DFT results

Task: estimate the DFT-PBEsol result for CaAl2Si2-type BaCd2As2 (remark: doubtful: two programs disagree under PBEsol).
Answer: average lattice thermal conductivity at 300 K 3.583 W m⁻¹ K⁻¹, phonon thermal conductivity along the c-axis at 300 K 2.726 W m⁻¹ K⁻¹ and direction-averaged lattice contribution to the thermal conductivity at 300 K with every element isotopically pure 3.617 W m⁻¹ K⁻¹
Experiment gives BaCd2As2 (P-3m1) a thermal conductivity of 2.83 W/(m K) (polycrystal, 295 K, laser flash).